DFT results

1. tetragonal GaAl₄P₅ (I4̄), +1% biaxial strain in the (110) plane: GFN1-xTB (tight binding) E_strained − E_unstrained 1.565 meV atom⁻¹, avg. in-plane stress (+ = tension) 1.163 GPa
2. orthorhombic PdTeSe (Pmn2₁): MS0 heat of formation -0.30 eV/atom
3. hexagonal Nb₄B₂SnTe (P6̄m2), -2.4% uniaxial strain along [11-20]: r2SCAN+SOC volume per atom 16.5 A^3/atom
4. tetragonal RbClF (I4/mmm): PET-MAD-S 1.6 (machine-learned potential) lowest ω_opt(Γ) (< 0 if imaginary) 44.70 cm⁻¹
5. monoclinic Ga₂Te₃ (P2₁/m): r²SCAN heat of formation -0.31 eV/atom [expt.: Ga2Te3 (F-43m): formation enthalpy = -0.4125 eV/atom (298 K, calorimetry)]
6. tetragonal NbNiSi (I4/mmm): MS2 (remark: doubtful: it includes the strain energy of another functional's geometry) heat of formation -0.63 eV/atom
7. orthorhombic V₅Al (Cmmm): PBEsol polycrystalline P-wave velocity 6.720 km s⁻¹, polycrystalline transverse sound velocity 3.319 km s⁻¹, elastic-constant Debye temperature TD 468.2 K
8. rhombohedral CdZn₃SiO₆ (R3m): SevenNet-0+D3(BJ) (machine-learned potential) (remark: without LO-TO splitting) highest phonon wavenumber at q = 0 (without LO–TO splitting) 722 cm⁻¹
9. tetragonal NaAgZnSnS₄ (I4̄): HSE06 calculated lowest direct bandgap 2.003 eV
10. tetragonal VNi₆Bi (P4/mmm), -3% biaxial strain in the (001) plane: SevenNet-0 (machine-learned potential) (remark: without LO-TO splitting) highest phonon wavenumber at q = 0 (without LO–TO splitting) 266 cm⁻¹
11. monoclinic NaTe (C2/m): HSE06 average distance from the Te site to its first coordination shell 2.775 Å
12. tetragonal SrIn₂ (P4/nmm): r²SCAN phonon-induced electrical resistivity parallel to the basal plane at room temperature 18.87 uOhm cm, 300 K lattice-scattering resistivity along c 399.0 uOhm cm, electron-phonon interaction constant lambda 0.238, mean free path le of conduction electrons at room temperature 13.24 nm
13. rhombohedral InGa₄PAs₄ (R3m), -0.75% biaxial strain in the (0001) plane: HSE06 volume per atom 23.2 A^3/atom
14. Mo2W5 (R-3m): HSE06 (remark: without LO-TO splitting) highest phonon wavenumber at q = 0 (without LO–TO splitting) 250 cm⁻¹
15. delafossite AgInO₂ (R3̄m): HSE06 lattice parameter along the a axis 3.296 Å, lattice parameter c 18.89 Å, density ρ 7.141 g/cm^3, average nearest-neighbour interatomic distance 2.107 Å, avg. distance from In to its 6 NNs 2.181 Å [expt.: a = 3.277, c = 18.878 Å (diffraction)]
16. rhombohedral NaLa₂FeO₆ (R3̄): MACE-MPA-0 (machine-learned potential) C44 27.12 GPa, Poisson's ratio νH in the Hill approximation 0.371, polycrystalline P-wave velocity 4.602 km s⁻¹, polycrystalline transverse sound velocity 2.085 km s⁻¹, elastic-constant Debye temperature TD 298.2 K
17. orthorhombic SrYAuSe₃ (Cmcm): HISS volume per atom 25.4 A^3/atom
18. tetragonal GaAl₂As₂Bi (I4̄m2): PBEsol calculated electronic band gap 0.21 eV
19. orthorhombic BaLa₂O₄ (Cmcm): HSEsol calculated lowest direct bandgap 3.955 eV
20. tetragonal BaPbSe₂ (P4/mmm): PBEsol conduction-band effective mass 0.15 m_e
21. RuCoNiAl3 (P4mm), +1% biaxial strain in the (001) plane: HSE12 volume per atom 12.2 A^3/atom
22. trigonal Ca₂DyO₃ (P3̄m1): HSE06 volume per atom 14.2 A^3/atom
23. trigonal Ga₆As₅N (P31m): PBEsol calculated electronic band gap 0.00 eV
24. pyrochlore Lu₂Ti₂O₇ (Fd3̄m): r2SCAN+D3(BJ)-ATM mean high-frequency relative permittivity 5.473, directionally averaged long-wavelength refractive index 2.339, birefringence Δn (ne − no) 0.000
25. rhombohedral Y₂ZnTiO₆ (R3̄): MS-B86bl hole effective mass mh* harmonically averaged over directions 1.056 m_e
26. trigonal CdHgZn₄Se₆ (P3m1): r²SCAN lowest ω_opt(Γ) (< 0 if imaginary) 19.37 cm⁻¹
27. zincblende InSb, +3.6% uniaxial strain along [110]: PET-MAD-S 1.6 (machine-learned potential) lowest ω_opt(Γ) (< 0 if imaginary) 168.2 cm⁻¹
28. rhombohedral Zr₂B (R3m): r²SCAN volume per atom 17.1 A^3/atom
29. rhombohedral VB₂ (R3̄m), on the lattice of CrB2: vdW-DF-cx DOS within ~0.2 eV of EF 0.172 states/eV per atom
30. tetragonal ScPdGa₅ (P4/mmm): HISS calculated electronic band gap 0.00 eV
31. trigonal HfTiSe₂Te₂ (P3m1), +1% biaxial strain in the (0001) plane: r2SCAN+rVV10 lowest ω_opt(Γ) (< 0 if imaginary) 22.17 cm⁻¹
32. monoclinic Na₂LiTl₂Br₅ (C2/m): PET-MAD-S 1.6 (machine-learned potential) heat of formation -1.52 eV/atom